Computed values

crystal & symmetry & system & theory & remark & result & observed \\
\hline
NiFe2 & Fm-3m & - & DFT-PBE & - & volume 14 A^3/atom & - \\
TaReSe4 & - & sheet & DFT-PBE & - & theoretical minimum direct band gap 1.314 eV & - \\
YCd$_2$Ge$_2$ & P$\bar{3}$m1, no. 164 & - & PET-MAD-S 1.6 (machine-learned potential) & without LO-TO splitting & ω$_{max}$(Γ) 188 cm^-1 & - \\
La2TiBiO6 & P4/mmm & - & MACE-MPA-0 (machine-learned potential) & - & volume 15 A^3/atom & - \\
TaSnSe4 & - & sheet & DFT-PBE & doubtful: it includes the strain energy of another functional's geometry & ΔE$_f$ -0.5 eV per atom & - \\
Pt$_4$S$_4$Se$_3$Te & P3m1, no. 156 & lattice parameters set to Mo$_4$S$_4$Se$_3$Te values & DFT (LDA) & - & near-Fermi-level density of states (DOS, window half-width ≈ 0.4 eV) 0.616 states/eV per atom & - \\
BST 50/50 & Pm, no. 6 & - & DFT-HSE06 & - & theoretical minimum direct band gap 4.061 eV & BaSrTi2O6 (alloy, Pm-3m): smallest direct gap 3.96 eV (film, optical transmittance) \\
TaNbO$_5$ & P2/m, no. 10 & +2.4% (001) biaxial strain, out-of-plane dimension fixed & DFT-PBEsol & - & theoretical minimum direct band gap 2.571 eV & - \\
CoCuInSb & Pmn2$_1$, no. 31 & - & DFT-PBE & - & longest center-to-vertex distance in the Sb coordination polyhedron 2.732 Å & - \\
Ba$_4$InNbO$_8$ & C2/m, no. 12 & P = 3 GPa & DFT-PBE & - & theoretical E$_{gap}$ 2.5 eV & - \\
TiSnS$_4$ & P2/m, no. 10 & - & DFT-PBE & doubtful: it includes the strain energy of another functional's geometry & ΔE$_f$ -0.8 eV per atom & - \\
ordered InSe$_{0.75}$S$_{0.25}$ & Cm, no. 8 & - & HSE06@PBE & - & theoretical minimum direct band gap 1.144 eV & - \\
CdZn$_3$S$_2$Se$_2$ & R3m, no. 160 & (11$\bar{2}$0) plane strained biaxially by -1.2% & DFT-r2SCAN & - & static k value 9 & - \\
CrNbS$_4$ & - & two-dimensional structure & HSEsol & doubtful: this k-mesh is coarse for a metal & work function 6.2 eV & - \\
GaInO$_3$ & P6$_3$/mmc, no. 194 & - & DFT-PBE & - & theoretical minimum direct band gap 1.522 eV & GaInO3 (β-Ga2O3 type, C2/m): band gap 3.3 eV (approximate) \\
Zn$_4$WO$_7$ & F$\bar{4}$3m, no. 216 & (111) plane strained biaxially by -2% & DFT (LDA) & - & theoretical minimum direct band gap 2.753 eV & - \\
ordered GaTe$_{0.5}$Se$_{0.5}$ & R3m, no. 160 & +2.25% [1$\bar{1}$00] uniaxial strain & PET-OMat-S+D3(BJ) (machine-learned potential) & - & volume 27 A^3/atom & - \\
δ-zirconium(II) hydride & - & - & DFT-PBEsol & - & near-Fermi-level density of states (DOS, window half-width ≈ 0.2 eV) 0.457 states/eV per atom; mean Fermi speed 2.613 10⁵ m/s & - \\
Hg$_2$ZnTe$_3$ & C2, no. 5 & - & r2SCAN+SOC & without LO-TO splitting & ω$_{max}$(Γ) 189 cm^-1 & - \\
TaMoSe$_2$Te$_2$ & P$\bar{6}$m2, no. 187 & - & DFT-PBEsol & - & theoretical E$_{gap}$ 0.0 eV & - \\
Ga$_2$AlN$_3$ & Cm, no. 8 & - & MACE-MPA-0 (machine-learned potential) & - & ΔE$_f$ -0.8 eV per atom & - \\
ordered W$_{0.5}$Mo$_{0.5}$S$_2$ & - & two-dimensional structure & DFT-HSE06 & - & E$_{vac}$ − E$_{VBM}$ 6.2 eV & - \\
AuInSSe & R3m, no. 160 & P = 2 GPa & DFT-PBE & - & near-Fermi-level density of states (DOS, window half-width ≈ 0.2 eV) 0.473 states/eV per atom; mean Fermi speed 5.394 10⁵ m/s & - \\
Sr$_2$GaBiO$_6$ & Fm$\bar{3}$m, no. 225 & - & DFT-HSE06 & - & theoretical E$_{gap}$ 0.8 eV & - \\